First-principles data

Task: estimate the r2SCAN result for Pt<sub>3</sub>O<sub>4</sub> (platinum oxide) in Pm-3n.
Answer: volume 12.5 Å³/atom

Q: What does r2SCAN give for DyTiO3Cl in C2/m?
A: The volume is 14.8 Å³/atom.

Task: estimate the r2SCAN+rVV10 result for intermetallic HfNi<sub>3</sub> in Pmmn.
Answer: volume 12.6 Å³/atom

In the lab, SrMoO4 (I41/a) shows a volume of 14.55 Å³/atom (diffraction).
Q: What does r2SCAN+rVV10 give for scheelite-type SrMoO4 in I41/a?
A: The volume is 14.4 Å³/atom.

In the lab, Fe2TiO5 (C2/c) shows a volume of 10.43 Å³/atom (diffraction).
Task: estimate the r2SCAN+U result for Fe<sub>2</sub>TiO<sub>5</sub> (iron titanium oxide) in C2/c.
Answer: volume 10.5 Å³/atom

Q: What does r2SCAN give for Sc5Rh4Ag in P4/mmm?
A: The volume is 17.2 Å³/atom.

Task: estimate the r2SCANh result for Ag<sub>40</sub>PbSi<sub>7</sub>O<sub>32</sub> in Cm.
Answer: volume 14.3 Å³/atom

Measurements on BiCuW2O8 (P1) find a volume of 13.12 Å³/atom (diffraction).
Q: What does r2SCAN+rVV10 give for BiCuW<sub>2</sub>O<sub>8</sub> (bismuth copper tungsten oxide) in C2/m?
A: The volume is 13.0 Å³/atom.

Task: estimate the r2SCAN result for NdHf<sub>4</sub>N<sub>6</sub> (neodymium hafnium nitride) in Cmcm.
Answer: volume 12.7 Å³/atom

Experimentally, Zn3Ta2O8 (C2/c) has a volume of 12.26 Å³/atom (diffraction).
Task: estimate the r2SCAN result for Zn<sub>3</sub>Ta<sub>2</sub>O<sub>8</sub> (zinc tantalum oxide) in C2/c.
Answer: volume 12.2 Å³/atom

Q: What does r2SCAN give for Hf<sub>4</sub>BN<sub>3</sub> in Cmcm?
A: The volume is 11.9 Å³/atom.

Q: What does LDA give for Ni$_{8}$LaSrB$_{2}$ in P6/mmm?
A: The volume is 12.1 Å³/atom.

Task: estimate the r2SCAN result for intermetallic LuAuAl in Pnma.
Answer: volume 19.8 Å³/atom

Q: What does r2SCAN give for MgAl<sub>2</sub>SiN<sub>4</sub> in Pmn2<sub>1</sub>?
A: The volume is 10.5 Å³/atom.

Task: estimate the r2SCAN+rVV10 result for Bi<sub>16</sub>Ge<sub>16</sub>IrTe<sub>47</sub> in Cm.
Answer: volume 33.2 Å³/atom

When BaNiGe (Pnma) is measured, the volume is 25.03 Å³/atom (293 K, diffraction).
Q: What does LDA give for BaNiGe (barium nickel germanide) in Pnma?
A: The volume is 23.2 Å³/atom.

Q: What does r2SCAN+rVV10 give for Bi<sub>3</sub>In<sub>3</sub>Se<sub>8</sub> (bismuth indium selenide) in R-3m?
A: The volume is 29.9 Å³/atom.

Q: What does r2SCAN+rVV10 give for In<sub>3</sub>Se<sub>4</sub> (indium selenide) in R-3m?
A: The volume is 25.2 Å³/atom.

Q: What does r2SCAN give for Ti<sub>3</sub>Mo<sub>3</sub>B<sub>4</sub> (titanium molybdenum boride) in Amm2?
A: The volume is 11.4 Å³/atom.

Task: estimate the r2SCAN result for intermetallic Y<sub>2</sub>Ni<sub>2</sub>Ga in Immm.
Answer: volume 18.4 Å³/atom

As measured, MoB (I41/amd) has a volume of 10.23 Å³/atom (diffraction).
Task: estimate the r2SCAN result for MoB (molybdenum boride) in Pmma.
Answer: volume 11.3 Å³/atom

Q: What does r2SCAN give for Fe3AlSi2 in P4/mmm?
A: The volume is 10.5 Å³/atom.

Task: estimate the r2SCAN+rVV10 result for AgZn<sub>3</sub>InS<sub>5</sub> (silver zinc indium sulfide) in P1.
Answer: volume 21.3 Å³/atom

Q: What does r2SCANh give for Sc7In24GaS48 in R3?
A: The volume is 21.8 Å³/atom.

Q: What does r2SCAN give for Y<sub>24</sub>ZnTa<sub>8</sub>N<sub>32</sub> (yttrium zinc tantalum nitride) in Fmmm (nonmagnetic calculation)?
A: The volume is 13.4 Å³/atom.

Task: estimate the vdW-DF-cx result for GeAs<sub>2</sub> in Pbam.
Answer: volume 23.1 Å³/atom

Q: What does r2SCAN give for Ca<sub>3</sub>SbBO<sub>3</sub> in P6<sub>3</sub>/mmc?
A: The volume is 18.2 Å³/atom.

Experiment gives GaSe (P63/mmc) a volume of 24.24 Å³/atom (diffraction).
Task: estimate the r2SCAN result for GaSe (gallium selenide) in Pnnm.
Answer: volume 26.3 Å³/atom

Q: What does r2SCAN give for SrCa7Hf12O32 in Cm?
A: The volume is 14.2 Å³/atom.

Task: estimate the r2SCAN+rVV10 result for Ti2SbS6 in C2/m.
Answer: volume 21.2 Å³/atom

Task: estimate the r2SCAN result for intermetallic ZrFe<sub>4</sub>Al<sub>8</sub> in I4/mmm.
Answer: volume 14.1 Å³/atom

Q: What does r2SCAN+rVV10 give for Bi<sub>2</sub>SeS<sub>2</sub> in Pnma?
A: The volume is 26.7 Å³/atom.